First-principles data

With GGA-PBE, we obtain for HfN (space group P63/mmc, no. 194) an average volume per atom of 11.7 Å^3/atom. Experiment gives HfN (Fm-3m) a volume of 11.53 Å³/atom (diffraction).
Calculations on ordered Ga0.5Al0.5N (space group Cm, no. 8) with GGA-PBE yield an average volume per atom of 11.2 Å^3/atom.
Calculations on ZrTi6N7 (space group C2/m, no. 12) with GGA-PBEsol yield an average volume per atom of 9.7 Å^3/atom.
Calculations on ordered Ge1.5Si0.5C (space group P3m1, no. 156) (at 3 GPa) with GFN1-xTB (tight binding) yield an average volume per atom of 15.7 Å^3/atom.